At the HISS level, Co_Pt (next to 3 Hf, 1 In and 8 Pt) in monoclinic HfPt₄In intermetallic [P2₁/m] (1 in every 16 substituted) shows an electronic DOS in a window of about ±0.4 eV centered on the Fermi energy of 0.211 states/eV per atom, a degree of spin polarisation around EF of -2.31 %, a net μ_spin per cell of 2.013 μ_B and a maximum local spin moment of 2.037 μ_B.

According to r2SCAN+SOC, tetragonal Y₂Cu₃Zn₄Al intermetallic [P4̄m2] has an electronic DOS in a window of about ±0.4 eV centered on the Fermi energy of 0.498 states/eV per atom.

At the r2SCAN-L level, orthorhombic copper titanium zirconium sulfide (CuTiZrS₄) [Imma] shows an electronic DOS in a window of about ±0.4 eV centered on the Fermi energy of 0.493 states/eV per atom.

According to optPBE-vdW, Pb_Ni in rhombohedral LaNiO₃ (1 in every 8 substituted) has an electronic DOS in a window of about ±0.4 eV centered on the Fermi energy of 0.296 states/eV per atom.

At the OFR2 level, neutral Sr_In (6-fold site) in cubic SrIn₅ intermetallic [F4̄3m] (24 atoms/cell) shows an electronic DOS in a window of about ±0.4 eV centered on the Fermi energy of 0.495 states/eV per atom.

According to r2SCAN+SOC, D019 Ti3In [P63/mmc] has an electronic DOS in a window of about ±0.4 eV centered on the Fermi energy of 1.126 states/eV per atom.

At the r2SCAN+SOC level, neutral v_Ba (3-fold site) in triclinic barium indium nitride (Ba₉In₄N) [P1̄] (28 atoms/cell) shows an electronic DOS in a window of about ±0.4 eV centered on the Fermi energy of 1.000 states/eV per atom.

At the PBEsol level, B_C (site 1 of 2) in hexagonal C₃Hf₄Sb [P6₃/mmc] (1 in every 18 substituted) (remark: doubtful) shows an electronic DOS in a window of about ±0.4 eV centered on the Fermi energy of 0.323 states/eV per atom.

According to HISS, tetragonal MgAuCu₂ intermetallic [P4/mmm] has an electronic DOS in a window of about ±0.4 eV centered on the Fermi energy of 0.238 states/eV per atom.

According to PBEsol, Sc2IrCrO8 [Cmmm] has an electronic DOS in a window of about ±0.4 eV centered on the Fermi energy of 0.456 states/eV per atom, a degree of spin polarisation around EF of 20.12 % and a maximum local spin moment of 1.369 μ_B.

According to PBEsol, RbCd4P2Bi [C2/m] has an electronic DOS in a window of about ±0.4 eV centered on the Fermi energy of 0.141 states/eV per atom.

According to HISS, tetragonal Sr₂Au₃Zn₄Sn intermetallic [P4̄m2] has an electronic DOS in a window of about ±0.4 eV centered on the Fermi energy of 0.361 states/eV per atom.

According to BEEF-vdW, monoclinic AsPd₂Te [P2₁/c] has an electronic DOS in a window of about ±0.4 eV centered on the Fermi energy of 0.473 states/eV per atom.

At the r2SCAN+D3(BJ)-ATM level, a neutral Mg vacancy (11-fold site) in SrMg6Zn4 [P-6m2] (33-atom cell) shows an electronic DOS in a window of about ±0.4 eV centered on the Fermi energy of 0.383 states/eV per atom.

At the r2SCAN+SOC level, Ga substituting for Si in CaPdAlSi2 [I-4m2] (1 in 18) shows an electronic DOS in a window of about ±0.4 eV centered on the Fermi energy of 0.202 states/eV per atom.

According to AM05, triclinic hafnium tantalum molybdenum carbide (Hf₂Ta₅MoC₆) [P1] has an electronic DOS in a window of about ±0.4 eV centered on the Fermi energy of 0.293 states/eV per atom.

At the HSE06 level, a neutral C vacancy (site 1 of 2) in NbC [P63/mmc] (48-atom cell) shows an electronic DOS in a window of about ±0.4 eV centered on the Fermi energy of 0.328 states/eV per atom.

At the BEEF-vdW level, hexagonal Mn₃Sn shows an electronic DOS in a window of about ±0.4 eV centered on the Fermi energy of 0.965 states/eV per atom, a degree of spin polarisation around EF of -39.90 % and a maximum local spin moment of 3.309 μ_B. Measurements on it find an ordered moment of 3 μB (hexagonal, AB-stacked breathing kagome, for Mn, neutron diffraction).

At the r2SCAN level, Ga substituting for In (next to 8 In and 4 Sn) in In3Sn4 [I4/mmm] (1 in 15) shows an electronic DOS in a window of about ±0.4 eV centered on the Fermi energy of 0.471 states/eV per atom.

At the HSE12 level, neutral Zr_Hf in tetragonal As₂Ge₂HfZr [P4mm] (24 atoms/cell) shows an electronic DOS in a window of about ±0.4 eV centered on the Fermi energy of 0.237 states/eV per atom.

According to r2SCAN+SOC, tetragonal MgIr₂In intermetallic [P4/mmm] has an electronic DOS in a window of about ±0.4 eV centered on the Fermi energy of 0.369 states/eV per atom.

At the PBEsol level, neutral v_In in CsCl-type InY (32 atoms/cell) shows an electronic DOS in a window of about ±0.4 eV centered on the Fermi energy of 0.622 states/eV per atom.

According to r2SCAN-L, Mn_V in trigonal niobium vanadium phosphide (NbVP) [P31m] (1 in every 9 substituted) has an electronic DOS in a window of about ±0.4 eV centered on the Fermi energy of 0.604 states/eV per atom.

At the HSE06 level, rhombohedral AlGa₄PSb₄ [R3m] shows an electronic DOS in a window of about ±0.4 eV centered on the Fermi energy of 0.031 states/eV per atom.

According to PBEsol, tetragonal nickel palladium silicide (NiPdSi₂) [P4mm] has an electronic DOS in a window of about ±0.4 eV centered on the Fermi energy of 0.294 states/eV per atom and a mixing energy relative to NiSi and PdSi in the Pmmn structure of 43.05 meV atom⁻¹.

According to LDA, LaB2C [R-3m] has an electronic DOS in a window of about ±0.4 eV centered on the Fermi energy of 0.303 states/eV per atom.

At the PBEsol level, tetragonal Hf₂TaIr intermetallic [P4/mmm] shows an electronic DOS in a window of about ±0.4 eV centered on the Fermi energy of 0.842 states/eV per atom.

According to r2SCAN+SOC, tetragonal ZnLaSn intermetallic [I4/mmm] (remark: doubtful) has an electronic DOS in a window of about ±0.4 eV centered on the Fermi energy of 0.513 states/eV per atom.

At the r2SCAN level, neutral Hᵢ in monoclinic scandium palladium germanide (Sc₃Pd₂Ge₄) [C2/m] (27 atoms/cell) shows an electronic DOS in a window of about ±0.4 eV centered on the Fermi energy of 0.337 states/eV per atom.

At the r2SCAN level, neutral Pd_Y in monoclinic Y₂Pd₂Ga₃ intermetallic [C2/m] (28 atoms/cell) shows an electronic DOS in a window of about ±0.4 eV centered on the Fermi energy of 0.489 states/eV per atom.

According to OFR2, Ti substituting for V in VIr3 [Pm-3m] (1 in 8) has an electronic DOS in a window of about ±0.4 eV centered on the Fermi energy of 0.592 states/eV per atom.

At the r2SCAN level, neutral v_Rh in cubic rhodium zinc antimonide (RhZnSb) [F4̄3m] (24 atoms/cell) shows an electronic DOS in a window of about ±0.4 eV centered on the Fermi energy of 0.523 states/eV per atom.